Simulation summary

At the r2SCAN+rVV10 level, CsYMnTe3 [Cmcm] shows a formation energy of -1.34 eV per atom.

According to DFT-r2SCAN, tetragonal CuNi$_3$La$_2$Ge$_4$ [P-4m2] has an interband ε2 (3 eV) of 11 and an interband ε2 (5 eV) of 9.6.

At the DFT-r2SCAN level, tetragonal Al$_2$Pd$_2$Ca [I4/mmm] shows an electrons per atom (filled shells, Pd 4d) of 9.4, a band centre from the Fermi level (filled shells, Pd 4d) of -3.76 eV, an electrons per atom (filled shells, Al 3p) of 2.2 and a band centre from the Fermi level (filled shells, Al 3p) of -3.39 eV.

At the DFT-r2SCAN level, cubic Sn$_{12}$Pt$_4$Ba [Im-3] shows an electrons per atom (filled shells, Sn 5p) of 2.6 and a band centre from the Fermi level (filled shells, Sn 5p) of -2.81 eV.

According to DFT-r2SCAN, tetragonal ScNdGe [I4/mmm] has a net moment without 4f moments of 1 μB per formula unit, a magnetisation without 4f moments of 0.16 T and a spin polarisation at Fermi level percent without 4f moments of 48.

According to r2SCAN shifted to the HSE06 gap, orthorhombic KCuCO$_3$F [Pmc2$_1$] has a refractive index at 589 nm (along a) of 1.72, a refractive index at 589 nm (along b) of 1.66 and a refractive index at 589 nm (along c) of 1.79.

Measurements on AlGdO3 (Pnma) find an ordered moment of 6.1 μB (for Gd, below 0.83 of the Néel temperature, neutron diffraction). At the DFT-r2SCAN level, rhombohedral AlGdO$_3$ [R-3c] shows a largest spin moment within a sphere of 6.87 μB.

When SrV2O10P2 (Fdd2) is measured, the ordered moment is 0.9 μB (powder, for V, 1.8 K, saturation magnetization per V). According to DFT-HSE06, orthorhombic SrV$_2$O$_{10}$P$_2$ [Fdd2] has a sizes of the largest moments within atomic spheres (V) of 0.74 μB and a sizes of the largest moments within atomic spheres (O) of 0.12 μB.